BaCaRu2O6 in Imm2, No. 44, constrained to the BaSrRu2O6 lattice; DFT-LDA; total magnetic moment per atom: 0.3 Bohr magnetons per atom
Ba2SrTi3O9 in Cmmm, No. 65, biaxial ε∥ = -1%, (001) plane; SevenNet-l3i5 (machine-learned potential); energy relative to the unstrained structure: 2.529 meV atom⁻¹; ⟨σ∥⟩ (tension positive): -3.210 GPa
AlB3N4 in Imm2; GLLB-SC; calculated lowest direct bandgap: 5.092 eV
CuBiTe2 in R-3m, No. 166, at 1.5 GPa; DFT (PBEsol); V/N: 25 A^3/atom
zinc-blende gallium monoarsenide in F-43m, No. 216; DFT (PBEsol); calculated lowest direct bandgap: 0.428 eV [expt.: band gap = 1.42 eV (zincblende, 297 K, earlier measurement quoted from literature)]
Hg2Mg2SeSTe2 in Pmm2, No. 25; PET-OMAD-S (machine-learned potential) (remark: without LO-TO splitting); top zone-centre optical mode: 338 1/cm
BiSbTe2 in P3m1, +2.4% biaxial strain in the (0001) plane; PBE+D3(BJ); calculated bandgap energy: 0.0 eV
WTaCSi in R3m, No. 160; r2SCAN meta-GGA; V/N: 14 A^3/atom
tin(IV) oxide in P4_2/nmc, No. 137; DFT (PBEsol) (remark: doubtful: the cell is unstable against strain in DFT); elastic stiffness c11: 271.6 GPa; elastic stiffness c12: 251.4 GPa; elastic stiffness c13: 75.57 GPa; elastic stiffness c33: 206.7 GPa; elastic stiffness c44: -19.11 GPa
CsAgF2 in P4/mmm, No. 123; mBJ; orientationally averaged effective hole mass (harmonic average): 2.551 mₑ
Rb2KFeF6 in Fm-3m, No. 225; WC; calculated bandgap energy: 1.6 eV
TiW2NbC4 in Pmm2; DFT (PBEsol); V/N: 11 A^3/atom
Mg2Zn3O5 in I-4m2, No. 119; rigid-ion Morse (force field); lowest optical-branch frequency at the BZ center (negative for an imaginary mode): 98.52 1/cm
Li8SiO6 in P63cm; DFT (PBEsol); unit-cell parameter a: 5.399 angstrom; cell parameter along the c axis: 10.62 angstrom; crystallographic density Dx: 2.226 g/cc; ⟨dNN⟩: 1.841 angstrom [expt.: a = 5.424, c = 10.626 Å (diffraction)]
YGa2N3 in Immm, No. 71; rev-vdW-DF2 (remark: without LO-TO splitting); top zone-centre optical mode: 580 1/cm
mercury(I) molybdate in I4/mmm, No. 139; r2SCAN meta-GGA (remark: doubtful: it includes the strain energy of another functional's geometry); formation enthalpy: -1.1 eV per atom